Crystal & Symmetry & System & Theory & Average volume per atom [Å^3/atom] & experiment \\
\hline
diamond cubic elemental silicon & Fd-3m, cubic & - & modified Tersoff (force field) & 20 & volume = 20.02 Å³/atom (298 K, diffraction) \\
tetragonal RuCuAl$_2$ & P4/mmm, tetragonal & - & DFT-r2SCAN & 13 & - \\
rocksalt titanium(III) nitride & - & at 1.5 GPa & PET-MAD-S 1.6 (machine-learned potential) & 9 & TiN (Fm-3m) at ambient pressure: volume = 9.49 Å³/atom (diffraction) \\
trigonal AgCuTi & P3m1, trigonal & - & PET-OMat-S (machine-learned potential) & 16 & - \\
hexagonal PdSe (palladium monoselenide) & P6$_3$/mmc, hexagonal & - & DFT-PBEsol & 18 & PdSe (P42/mbc): volume = 19.50 Å³/atom (153 K, diffraction) \\
tetragonal ordered Si$_{0.5}$Ge$_{0.25}$Sn$_{0.25}$ & P-4m2, tetragonal & +2% biaxial strain in the (001) plane & DFT-PBEsol & 25 & - \\
hexagonal SrB$_2$ (strontium diboride) & P6/mmm, hexagonal & - & MACE-MPA-0 (machine-learned potential) & 14 & - \\
cubic Nb$_3$W & Fm-3m, cubic & - & DFT-PBEsol & 17 & - \\
magnesium metagermanate ilmenite & - & at 12 GPa & DFT (LDA) & 9 & MgGeO3 (R-3) at ambient pressure: volume = 9.67 Å³/atom (diffraction) \\
NiPtCu2 & I4/mmm & - & optB88-vdW & 13 & - \\
zinc-blende CdSe & F-43m & - & DFT-r2SCAN & 29 & CdSe (P63mc): volume = 28.05 Å³/atom (diffraction) \\
Lu & P63/mmc & - & DFT-PBEsol & 28 & volume = 29.50 Å³/atom (diffraction) \\